First-principles data

At the MACE-MPA-0 (machine-learned potential) level, Nb3CO2 (P-3m1) (remark: without LO-TO splitting) shows a top optical phonon of 599 cm-1. At the PET-OMat-S (machine-learned potential) level, MnCoPt3Ni3 (P-4m2) (remark: without LO-TO splitting) shows a top optical phonon of 238 cm-1. At the GGA-PBEsol level, ordered In0.25Ga0.25Al0.5P (R3m) (-3% equibiaxial strain in (0001)) (remark: without LO-TO splitting) shows a top optical phonon of 472 cm-1. According to PET-MAD-S 1.6 (machine-learned potential), K5AgS3 (P-62m) (remark: without LO-TO splitting) has a top optical phonon of 257 cm-1. At the EAM (force field) level, hcp Pt (remark: without LO-TO splitting) shows a top optical phonon of 139 cm-1. According to LDA, ordered In0.5Al0.5Sb (P-4m2) (external pressure of 2 GPa) (remark: without LO-TO splitting) has a top optical phonon of 328 cm-1. At the rSCAN level, WO3 (Pm-3m) (-3% biaxial strain in the (110) plane) (remark: without LO-TO splitting) shows a top optical phonon of 723 cm-1. At the GGA-PBE level, CuAu-ordered Ga0.5Al0.5N (-0.5% equibiaxial strain in (110)) (remark: without LO-TO splitting) shows a top optical phonon of 674 cm-1. At the SevenNet-0 (machine-learned potential) level, CdInAlO4 (R3m) (in the MgInAlO4 lattice) (remark: without LO-TO splitting) shows a top optical phonon of 798 cm-1. According to MACE-MPA-0 (machine-learned potential), LiPdGa2 (Fm-3m) (remark: without LO-TO splitting) has a top optical phonon of 323 cm-1. According to r²SCAN, spinel Sn3N4 (remark: without LO-TO splitting) has a top optical phonon of 740 cm-1. According to PET-MAD-S 1.6 (machine-learned potential), ordered Ga0.5Sc0.5N (P4/mmm) (remark: without LO-TO splitting) has a top optical phonon of 575 cm-1. According to BLYP, TaC (P-6m2) (in the MoC lattice) (remark: without LO-TO splitting) has a top optical phonon of 568 cm-1. At the GGA-PBE level, NbTa2O6 (P-3m1) (+2.4% biaxial strain in the (0001) plane) (remark: without LO-TO splitting) shows a top optical phonon of 579 cm-1. At the PET-OMat-S (machine-learned potential) level, RhSb3 (Im-3) (remark: without LO-TO splitting) shows a top optical phonon of 219 cm-1. According to MACE-MPA-0 (machine-learned potential), ordered GaP0.75Sb0.25 (Amm2) (in the Ga4P3As lattice) (remark: without LO-TO splitting) has a top optical phonon of 365 cm-1. According to LDA, InB3P4 (P-43m) (remark: without LO-TO splitting) has a top optical phonon of 658 cm-1. At the MACE-MPA-0 (machine-learned potential) level, GeBi2Te4 (I-4m2) (remark: without LO-TO splitting) shows a top optical phonon of 106 cm-1. Experimentally, GeBi2Te4 (R-3m) has a highest zone-centre phonon of 152 cm⁻¹ (single crystal, 300 K, Raman scattering). According to GGA-PBE, ordered Ga0.5Al0.5Sb (R3m) (remark: without LO-TO splitting) has a top optical phonon of 310 cm-1. According to EAM (force field), Fe5Pt3Ni2 (P4/mmm) (remark: without LO-TO splitting) has a top optical phonon of 302 cm-1. At the PBE+D3(BJ) level, LiH2N (I-4) (remark: without LO-TO splitting) shows a top optical phonon of 3424 cm-1. When it is measured, the highest zone-centre phonon is 3332 cm⁻¹ (asymmetric N-H stretch). According to r²SCAN, LaYAl2O6 (R32) (remark: without LO-TO splitting) has a top optical phonon of 767 cm-1. At the LDA+U level, ordered Mg0.5Zn0.5O (P4/mmm) (-3% equibiaxial strain in (001)) (remark: without LO-TO splitting) shows a top optical phonon of 501 cm-1. According to PET-OMat-S (machine-learned potential), PdMn (Pm-3m) (external pressure of 10 GPa) (remark: without LO-TO splitting) has a top optical phonon of 221 cm-1. At the GGA-PBEsol level, ZnSiN2 (P3m1) (uniaxial [0001] strain of -0.5%) (remark: without LO-TO splitting) shows a top optical phonon of 1003 cm-1. According to PET-OMat-S (machine-learned potential), Hf2CN (P4/mmm) (remark: without LO-TO splitting) has a top optical phonon of 555 cm-1. At the GFN1-xTB (tight binding) level, Co2NiSi6 (P-3m1) (-3.6% biaxial strain parallel to (0001), zero out-of-plane strain) (remark: without LO-TO splitting) shows a top optical phonon of 432 cm-1. According to SevenNet-l3i5 (machine-learned potential), B2 TiRu (Pm-3m) (remark: without LO-TO splitting) has a top optical phonon of 153 cm-1. At the AM05 level, BaB6 (Pm-3m) (+3% biaxial strain in the (111) plane) (remark: without LO-TO splitting) shows a top optical phonon of 1067 cm-1. According to EAM (force field), FeCo2Pt2 (I4/mmm) (remark: doubtful: it relaxed to a cell whose proportions differ from the given one's by over 8%; without LO-TO splitting) has a top optical phonon of 297 cm-1. According to PET-OMAD-S (machine-learned potential), purple plague (AuAl2) (Fm-3m) (uniaxial [111] strain of -1%) (remark: without LO-TO splitting) has a top optical phonon of 263 cm-1. At the GGA-PBEsol level, ordered Sn0.5Si0.5O2 (Cmmm) (-3% equibiaxial strain in (100)) (remark: without LO-TO splitting) shows a top optical phonon of 898 cm-1.